{"compound": "Hf2SiN4", "space_group": "Fd-3m", "system": "on the lattice of Ge2SiN4", "method": "r2SCAN", "theoretical band gap E_g [eV]": 0.0}
{"compound": "HfSe₂", "system": "two-dimensional crystal", "method": "r2SCAN", "remark": "without LO-TO splitting", "maximum zone-center phonon frequency (no LO-TO splitting) [cm-1]": 228}
{"compound": "rutile MnF₂", "space_group": "P4₂/mnm", "system": "under biaxial strain of +3.6% in the (001) plane", "experiment": "unstrained MnF2 (P42/mnm): ordered moment = 5.12 μB (for Mn, neutron powder diffraction)", "method": "SCAN", "remark": "not the ground state", "largest atomic spin magnetic moment [μ_B]": 4.538}
{"compound": "cubic Co", "space_group": "Fm3̄m", "experiment": "net moment = 1.75 μB/atom (extrapolated to 0 K, by extrapolation from cubic alloys)", "method": "LAK", "net magnetic moment μ [μ_B/atom]": 1.9}
{"compound": "4H-SiC", "experiment": "electron mass = 0.36 m_e (4H, 300 K)", "method": "r2SCAN", "m_e* [mₑ]": 0.35}
{"compound": "monoclinic HfZr₂TiO₈", "space_group": "Pm", "method": "PBEsol", "shortest center-to-vertex distance in the Zr coordination polyhedron [Å]": 2.055, "longest Zr–X distance (X = first-shell neighbor) [Å]": 2.286}
{"compound": "CuNbO3", "space_group": "Cc", "method": "r2SCAN", "shortest distance between copper and a neighbouring atom [Å]": 1.963}
{"compound": "trigonal ZrNbFe₄", "space_group": "P3̄m1", "method": "PBE", "net magnetic moment μ [μ_B/atom]": 0.9}
{"compound": "In2SeS", "system": "sheet, +1.5% biaxial strain in its plane", "method": "PBEsol", "m_e* [mₑ]": 0.20}
{"compound": "rhombohedral TiFeO₃", "space_group": "R3c", "system": "at 5 GPa", "experiment": "TiFeO3 (ilmenite, R-3) at ambient pressure: ordered moment = 4 μB (for Fe)", "method": "r2SCAN", "largest atomic spin magnetic moment [μ_B]": 3.744}
{"compound": "cubic SrSn₃Te₄", "space_group": "Pm3̄m", "method": "SevenNet-0 (machine-learned potential)", "volume [Å3/atom]": 35}
{"compound": "cubic MnSe", "space_group": "F4̄3m", "system": "ferromagnetic (001) sheets with alternating magnetization", "method": "LDA", "net magnetic moment μ [μ_B/atom]": 0.0}
{"compound": "monoclinic Au₉InSn₂", "space_group": "P2", "system": "under biaxial strain of +2.4% in the (001) plane", "method": "r2SCAN", "mean density of states in a window of roughly ±0.4 eV centred on E_F [states/eV per atom]": 0.313, "mean in-plane stress σ_∥ (positive = tensile) [GPa]": 1.310}
{"compound": "monoclinic H₁₂CrP₄Cl₂I", "space_group": "C2/m", "method": "PET-OMat-S (machine-learned potential)", "remark": "without LO-TO splitting", "maximum zone-center phonon frequency (no LO-TO splitting) [cm-1]": 2396}
{"compound": "RbSrCoO3", "space_group": "Cmce", "method": "PBE+U", "volume [Å3/atom]": 17}
{"compound": "rosiaite-type PbSb₂O₆", "method": "GLLB-SC", "direction-averaged hole mass m_h (harmonic mean) [mₑ]": 0.761}
{"compound": "NaLaTi2O6", "space_group": "P4/mmm", "method": "MACE-MPA-0 (machine-learned potential)", "compression modulus [GPa]": 189}
{"compound": "fluorite-type NbH₂", "method": "PBEsol", "elastic constant C44 [GPa]": 91.86, "polycrystalline Poisson's ratio ν (Hill average)": 0.311, "longitudinal sound velocity v_l (polycrystalline) [km/s]": 6.667, "polycrystalline transverse sound velocity [km/s]": 3.495, "θ_D from the mean sound velocity [K]": 590.2}
{"compound": "monoclinic Sn₄S₃Se₂Te₃", "space_group": "Pm", "system": "-1.2% uniaxial deformation along [010]", "method": "PBE+D3(BJ)", "mean density of states in a window of roughly ±0.4 eV centred on E_F [states/eV per atom]": 0.295, "elastic strain energy [meV per atom]": 0.994, "tension-positive uniaxial stress [GPa]": -0.775}
{"compound": "hexagonal TaReS₂Se₂", "space_group": "P6̄m2", "method": "PBEsol", "mean density of states in a window of roughly ±0.2 eV centred on E_F [states/eV per atom]": 0.770}
{"compound": "trigonal YIn₂N₃", "space_group": "P3̄m1", "method": "LDA (VWN)+SOC", "m_e* [mₑ]": 0.12}
{"compound": "monoclinic HfZr₂TiSi₄", "space_group": "Pm", "method": "PET-OMat-S (machine-learned potential)", "enthalpy of formation [eV per atom]": -0.9}
{"compound": "tetragonal PbZnSSe", "space_group": "P4/mmm", "method": "r2SCAN", "mean density of states in a window of roughly ±0.2 eV centred on E_F [states/eV per atom]": 0.172, "mean Fermi velocity ⟨v_F⟩ [10⁵ m/s]": 7.761}
{"compound": "monoclinic Sr₂ZrGeO₆", "space_group": "C2/m", "method": "SevenNet-0 (machine-learned potential)", "enthalpy of formation [eV per atom]": -2.8}